Within optPBE-vdW, trigonal Rh5Co (P-3m1) is found to have an enthalpy of formation of 0.03 eV per atom. anti-CdI2-type tantalum hemicarbide (-1.5% (10-10) biaxial strain) was studied in v2-sregTM, where its density of states within about 0.2 eV of the Fermi energy equals 0.242 states/eV per atom. tetragonal HfZr2GeO8 (I4/mmm) was studied in LAK (remark: doubtful: it includes the strain energy of another functional's geometry), where its enthalpy of formation equals -3.05 eV per atom. Within SCAN+rVV10, trigonal Mg2Al2Se5 (P-3m1) is found to have a volume of 23.2 Å3/atom. KInS2 (Pna21) was studied in hybrid DFT (HSE06), where its calculated bandgap equals 3.14 eV. Within DFT-PBEsol, trigonal BaRuPtO6 (P-31c) is found to have a volume of 14.8 Å3/atom. Within hybrid DFT (HSE06), rhombohedral Ti2V3Cu (R-3m) is found to have a volume of 14.2 Å3/atom. monoclinic Cd5Hg2STe6 (Cm) was studied in Stillinger-Weber (force field), where its Hill shear modulus equals 19.63 GPa, its Young's modulus (Voigt–Reuss–Hill average) equals 51.38 GPa, its polycrystalline Poisson's ratio ν (Hill average) equals 0.308, its longitudinal sound speed in the polycrystalline material equals 3.320 km s⁻¹, its polycrystalline transverse sound velocity equals 1.747 km s⁻¹ and its elastic-constant Debye temperature T_D equals 182.3 K. monoclinic PdAu5 (C2/m) (in the unit cell of NiAu5) was studied in DFT (r2SCAN), where its calculated bandgap equals 0.00 eV. rhombohedral Ti2CoNiSi2 (R3m) was studied in DFT (LDA) (remark: doubtful: it includes the strain energy of another functional's geometry), where its enthalpy of formation equals -0.44 eV per atom. monoclinic NiPt2Al4 (C2/m) was studied in SevenNet-0 (machine-learned potential), where its lowest ω_opt(Γ) (< 0 if imaginary) equals 45.87 cm⁻¹. Within hybrid DFT (HSE06), tetragonal ordered Zr0.5Ti0.5O2 (I-4m2) is found to have a calculated direct band gap of 4.095 eV. As measured, Zr0.5Ti0.5O2 (alloy, Pbcn) has a band gap of 3.65 eV (diffuse reflectance at room temperature). monoclinic RbCo3O6 (C2/m) was studied in DFT-PBEsol, where its enthalpy of formation equals -1.30 eV per atom. Within DFT (r2SCAN), rhombohedral HfTi2Cr2N5 (R3m) (30% unlike-species pairs, R3m ordering) (remark: not the ground state; doubtful) is found to have a ΔE relative to the R-3m configuration of 3.460 meV/atom. Within hybrid DFT (HSE06), cubic NbNi2Si (Fm-3m) is found to have an enthalpy of formation of -0.43 eV per atom. Within DFT-PBEsol, cubic VRh3 (Pm-3m) (+2.4% (111) biaxial strain) is found to have a density of states within about 0.2 eV of the Fermi energy of 0.631 states/eV per atom, an average band velocity magnitude at E_F of 4.649 10⁵ m/s, an elastic strain energy of 28.10 meV/atom and a mean in-plane normal stress in the tension-positive convention of 13.49 GPa. Within DFT (r2SCAN), trigonal RbIrPO6 (P312) is found to have a volume of 14.6 Å3/atom. trigonal VSn2SSe5 (P3m1) was studied in rev-vdW-DF2, where its enthalpy of formation equals -0.43 eV per atom. tetragonal ordered Hg0.5Cd0.5Se0.5Te0.5 (P-4m2) (33% unlike-species pairs, Pmm2 ordering) was studied in DFT-PBEsol, where its ΔE relative to the P-4m2 configuration equals 0.014 meV/atom. hexagonal MoReS2Te2 (P-6m2) was studied in rev-vdW-DF2, where its enthalpy of formation equals -0.28 eV per atom. Within MACE-MPA-0 (machine-learned potential), orthorhombic BaCe2O4 (Cmcm) is found to have a lowest ω_opt(Γ) (< 0 if imaginary) of 44.53 cm⁻¹. monoclinic C2H2Cl4 (P21/c) (P = 2 GPa) was studied in rVV10 (remark: without LO-TO splitting), where its highest phonon wavenumber at q = 0 (without LO–TO splitting) equals 3037 cm⁻¹. Within SevenNet-0 (machine-learned potential), Na2Li2SeTe (P4mm) is found to have a Hill shear modulus of 13.24 GPa, a Young's modulus (Voigt–Reuss–Hill average) of 33.45 GPa, a C11 of 45.94 GPa, a C12 of 8.00 GPa, a C13 of 16.01 GPa and a C33 of 40.41 GPa. tetragonal CsLi2Br3 (P-4m2) was studied in hybrid DFT (HSE06), where its a equals 4.265 Å, its c-axis lattice parameter equals 10.01 Å, its ρ_calc equals 3.524 g/cc and its avg. NN distance r_NN equals 2.752 Å. rhombohedral MoTiCSi (R3m) (P = 6 GPa) was studied in DFT-PBEsol, where its volume equals 12.4 Å3/atom. orthorhombic HfNi2Ru4Zn (Amm2) was studied in HSEsol, where its density of states within about 0.2 eV of the Fermi energy equals 0.615 states/eV per atom. tetragonal Y3ZnGa2 (I4/mmm) (-1.5% (001) biaxial strain) was studied in DFT (r2SCAN), where its density of states within about 0.4 eV of the Fermi energy equals 0.521 states/eV per atom, its elastic strain energy equals 3.105 meV/atom and its mean in-plane normal stress in the tension-positive convention equals -1.376 GPa. LiZrPtGa (F-43m) was studied in DFT (r2SCAN), where its lowest photon energy hν with α ≥ 10 μm⁻¹ equals 2.105 eV, its reflectivity at 589 nm equals 51.33 %, its real refractive index (589 nm) equals 6.017, its real refractive index (193 nm) equals 1.375 and its optical extinction coefficient at a wavelength of 193 nm equals 2.945. Within vdW-DF-cx, trigonal ordered Hf0.25Zr0.75P (P-3m1) ([11-20]–[1-100] shear strain: +3.38%) is found to have a density of states within about 0.4 eV of the Fermi energy of 0.301 states/eV per atom. Within DFT (r2SCAN), triclinic ordered Ba2HgAs0.5P1.5 (P1) (38% unlike-species pairs, P1 ordering) is found to have a volume of 31.5 Å3/atom. monoclinic YSc2GaN4 (Cm) was studied in hybrid DFT (HSE06), where its calculated bandgap equals 1.71 eV. monoclinic LuNbSe4 (C2/c) (-0.5% (001) biaxial strain) was studied in DFT-PBEsol, where its density of states within about 0.4 eV of the Fermi energy equals 0.199 states/eV per atom, its elastic strain energy equals 0.401 meV/atom and its mean in-plane normal stress in the tension-positive convention equals -0.481 GPa.